## sarcopside-type Ni3P2O8
DFT-r2SCAN results
largest atomic spin magnetic moment: 1.667 μB

## CrTaO4 (chromium tantalate) (space group I41md, tetragonal), +3% equibiaxial strain in (001)
DFT-PBEsol results
largest atomic spin magnetic moment: 2.744 μB
ΔE vs. the undeformed cell: 21.95 meV atom⁻¹
half-trace of the in-plane stress tensor (compression negative): 10.86 GPa

## CrCuLa4O8 (space group P4/mmm, tetragonal)
PBE+U results
largest atomic spin magnetic moment: 3.560 μB

## Rh3Cr2Sr6O15 (space group R32, rhombohedral)
DFT-r2SCAN results
largest atomic spin magnetic moment: 2.570 μB

## RuLaCa2O6 (space group R-3, rhombohedral)
AM05 results
largest atomic spin magnetic moment: 1.872 μB

## Fe2PbO4 (space group Cc, monoclinic), sheared by +2.25% between the [010] and [001] axes
DFT (LDA) results
largest atomic spin magnetic moment: 3.696 μB

## V2CrNa2O8 (space group Pba2, orthorhombic)
DFT-r2SCAN results
largest atomic spin magnetic moment: 1.920 μB

## MnZn2Ta2O8 (space group C2/c)
PBE+U results
largest atomic spin magnetic moment: 4.620 μB

## Eu2Ca2Li5As5 (space group Cmcm, orthorhombic)
PBE+U results
largest atomic spin magnetic moment: 6.730 μB

## Ni2LiNaF7 (space group C2/m, monoclinic)
DFT-r2SCAN results
largest atomic spin magnetic moment: 2.110 μB

## Ni2EuGe2 (space group I4/mmm, tetragonal), -1% [110] uniaxial strain
DFT-PBE results
largest atomic spin magnetic moment: 6.450 μB
ΔE vs. the undeformed cell: 0.529 meV atom⁻¹
stress along the uniaxial loading direction (positive for tension): -0.922 GPa

## Mn2SrB2O7 (space group R32, rhombohedral)
PBE+U results
largest atomic spin magnetic moment: 4.060 μB

## 4H-barium manganite
DFT-HSE06 results
remark: not the ground state
largest atomic spin magnetic moment: 2.947 μB
measured: BaMnO3 (P63cm): ordered moment 1.31 μB (for Mn, at 1.7 K, by neutron diffraction, on a powder)

## Ta4FeS8 (space group F-43m)
DFT-HSE06 results
largest atomic spin magnetic moment: 3.450 μB

## Mn2LaNaO6 (space group P4/mmm, tetragonal)
DFT-PBEsol results
remark: not the ground state
largest atomic spin magnetic moment: 2.627 μB

## Mn3IrF12 (space group Im-3m, cubic)
PBE+U results
largest atomic spin magnetic moment: 4.260 μB

## Fe3CrIn2O9 (space group Ama2, orthorhombic)
DFT-r2SCAN results
largest atomic spin magnetic moment: 4.030 μB

## Mn2Ag4O5 (space group Fddd, orthorhombic)
PBE+U results
largest atomic spin magnetic moment: 3.860 μB

## CoLi4F7 (space group F-43m, cubic), -0.75% equibiaxial strain in (001)
DFT-PBE results
largest atomic spin magnetic moment: 3.127 μB

## Sr3NiRhO6 (space group R-3c)
PBE+U results
largest atomic spin magnetic moment: 1.760 μB

## NbZrHfVO8 (space group I-4, tetragonal), 3 GPa
DFT-r2SCAN results
largest atomic spin magnetic moment: 1.488 μB

## Mn3In2ScO9 (space group P-3c1, trigonal)
PBE+U results
largest atomic spin magnetic moment: 3.840 μB

## CoMgF4 (space group Cmmm, orthorhombic)
PBEsol+U results
largest atomic spin magnetic moment: 2.789 μB

## Sn2VS5Se (space group P3m1, trigonal), -2.4% strain along [1-100], no Poisson relaxation
HSEsol results
largest atomic spin magnetic moment: 1.447 μB

## MnP-type iron monophosphide
DFT-PBE results
largest atomic spin magnetic moment: 0.610 μB
measured: ordered moment 0.37 μB (MnP-type orthorhombic, helimagnetic, for Fe, neutron diffraction)

## Sr2CrMnO5 (space group Ima2)
PBE+U results
largest atomic spin magnetic moment: 4.080 μB

## AlCrBr6, free-standing 2D crystal
DFT-PBEsol results
largest atomic spin magnetic moment: 2.725 μB

## Sr2FeF6 (space group Cmce)
PBE+U results
largest atomic spin magnetic moment: 3.780 μB

## MnY2Se4 (space group Fd-3m, cubic), lattice fixed to that of Y2ZnSe4
revPBE results
largest atomic spin magnetic moment: 4.192 μB

## Sn2Co3S2 (space group R-3m, rhombohedral)
TASK results
largest atomic spin magnetic moment: 1.261 μB
measured: ordered moment 0.3 μB (rhombohedral shandite, for Co, earlier transport measurements as cited)

## Mn2Nb2VO8 (space group C2/c)
DFT-r2SCAN results
largest atomic spin magnetic moment: 4.470 μB

## MnZnSe2 (space group R3m, rhombohedral)
PW91 results
largest atomic spin magnetic moment: 4.272 μB